Simulation summary

gold [Fm-3m], ε_[110] = +2.4%, uniaxial / r²SCAN+D3(BJ) / cell volume per atom: 17.2 Å³/atom; vs expt.: unstrained Au (Fm-3m): volume = 16.88 Å³/atom (293 K, diffraction)
double perovskite SFMO [I4/m] / PBEsol / net magnetic moment μ: 0.40 μB/atom; vs expt.: saturation moment per atom = 0.326 μB (tetragonal double perovskite, 5 K, 11.69% Fe/Mo antisite defects)
normal spinel magnesium aluminate, ε_[111] = +0.75%, uniaxial / r²SCAN-L / 589 nm reflectivity: 6.994 % / real refractive index (589 nm): 1.719 / k (589 nm): 0.000 / real refractive index (193 nm): 1.965 / k (193 nm): 0.167; vs expt.: unstrained MgAl2O4 (spinel, Fd-3m): refractive index = 1.71 (single crystal, at 589 nm, refractometer)
Mg2MnPN4 [Fmm2] / MACE-MPA-0 (machine-learned potential) / cell volume per atom: 11.4 Å³/atom
nickel oxide [R-3m] / PBEsol+U / cell volume per atom: 8.6 Å³/atom; vs expt.: NiO (Fm-3m): volume = 9.08 Å³/atom (diffraction)
Na2AgTlF6 [R3], -3% biaxial strain in the (11-20) plane, other dimensions held / r2SCAN / electron effective mass m*: 0.61 m_e
HfPd4In3 [R-3m] / WC / E_f: -0.61 eV per atom
NbWFe2Co8 [P-4m2] / r2SCAN (remark: doubtful) / cell volume per atom: 11.9 Å³/atom